[GGA-PBEsol] BiLiSeTe (#31), (100) face, 6.7 Å thick film: surface formation energy = 0.39 J m⁻²
[PET-OMat-S (machine-learned potential)] MgLaAuAl (F-43m) (remark: without LO-TO splitting): highest Γ-point phonon frequency = 212 cm^-1
[HSE06@PBE] MgHg2Te3 (I-4m2): computed Eg = 0.84 eV
[PET-MAD-S 1.6 (machine-learned potential)] niobium diselenide (NbSe2) (#194), H_{i}^× center, 24-atom host supercell, Nb-rich regime (remark: doubtful: it includes the strain energy of another functional's geometry): formation energy E_f = -0.37 eV
[GGA-PBE] CoNiSi4 (R-3m), Ga substituting for Si (10-fold site), 1 in 16: DOS near EF (about ±0.4 eV) = 0.219 states/eV per atom
[GGA-PBEsol] AsCd2Cl (#160), (11-20) face, 6.6 Å thick film: ionisation energy = 5.37 eV
[GGA-PBE] ordered Sc0.5Al0.5N (#12), Si_{Al} center (site 2 of 2), sublattice concentration 1/6: substitution energy = 1.90 eV
[GGA-PBE] Ag3Cl4Li (#12), (100) face, 6.4 Å thick film: conduction band minimum below the vacuum level = 3.85 eV
[GGA-PBE] C2TaV (#166), (11-20) face, 9.2 Å thick film: computed Eg = 0.00 eV
[GGA-PBEsol] Cu3KS2 (#12): lattice parameter a = 14.37 Å, cell length b = 3.828 Å, c-axis lattice parameter = 8.157 Å, theoretical density = 4.727 g/cc, mean distance to the closest neighbouring atom = 2.401 Å, conventional unit cell angle β = 113.0 ° [experimental value: a = 14.773, b = 3.946, c = 8.182 Å (single crystal, X-ray diffraction, on the paper's own axes), density = 4.46 g/cm³ (CsAg3S2 type, X-ray density, X-ray diffraction)]
[GGA-PBE] AlIn3N7Sc3 (#8), V_{Sc}^× center (site 2 of 3), supercell size: 28 atoms (remark: doubtful: the moment doesn't fit the electron count, so bands are partly filled on this k-mesh): total spin magnetic moment of the cell = 1.114 Bohr magnetons, maximum local spin moment = 0.389 Bohr magnetons
[GGA-PBE] AsGaIn2Sb2 (#44), (010) face, 13.5 Å thick film: surface formation energy = 0.38 J m⁻²